Calculated properties

Mo$_2$W$_3$ [I4/mmm]; DFT (PBEsol); volume 16 Å³/atom
B1 lead sulfide; revTPSS; volume 26 Å³/atom [experiment: volume 26.06 Å³/atom (250 K, diffraction)]
tetradymite (Bi$_2$Te$_2$S) [R$\bar{3}$m]; PBE+D3(BJ); volume 31 Å³/atom [experiment: volume 32.48 Å³/atom (diffraction)]
antimony telluride (Sb$_2$Te$_3$) [R$\bar{3}$m]; PET-OMat-S+D3(BJ) (machine-learned potential); volume 32 Å³/atom [experiment: volume 31.24 Å³/atom (diffraction)]